DFT results

Crystal; Symmetry; measured; Method; Result
NiSbS (nickel antimonide sulfide); P2₁/c; NiSbS (P213): band gap 0 eV (metallic, no gap); DFT (r2SCAN); calculated VBM–CBM gap 0.00 eV
BePo (beryllium polonide); P6₃mc; -; hybrid DFT (HSE06); calculated VBM–CBM gap 2.38 eV
farringtonite (magnesium orthophosphate); -; bulk modulus 81.6 GPa (chopinite (Mg-sarcopside), Mg3(PO4)2-II, powder, 300 K, synchrotron energy-dispersive XRD); DFT (r2SCAN); B_0 82 GPa
Mo2SbSe2; P21/m; -; DFT (r2SCAN); "mean Bader charge on molybdenum atoms 0.77 e; mean Bader charge on antimony atoms -0.37 e; mean Bader charge on selenium atoms -0.59 e"
ICl₃ (iodine(III) chloride); P1̄; -; r²SCAN+rVV10 shifted to the HSE06 gap; "n(0) 2.22; clamped-ion dielectric permittivity ε(∞) 4.94; real refractive index (589 nm) 2.37; zero-frequency electronic birefringence Δn(0) 0.841; birefringence (λ = 589 nm) 1.012; photon energy at which the direct absorption coefficient reaches 1 μm⁻¹ 3.18 eV"
Ni₂YSi₂; P4/nmm; -; DFT (r2SCAN); "principal EFG component V_zz at the Y site 2.92 ×10²¹ V/m²; Y-site field-gradient asymmetry parameter 0.00"
Ni12GeSb3; P4/mmm; -; DFT (r2SCAN); electronic density of states at the Fermi level N(E_F) 0.77 per eV per atom
Ni₄VGe; C2/m; -; DFT (r2SCAN); "number of electrons in occupied 4p states per Ge atom 3.3; normalized first moment of the occupied Ge 4p projected density of states about E_F -4.87 eV"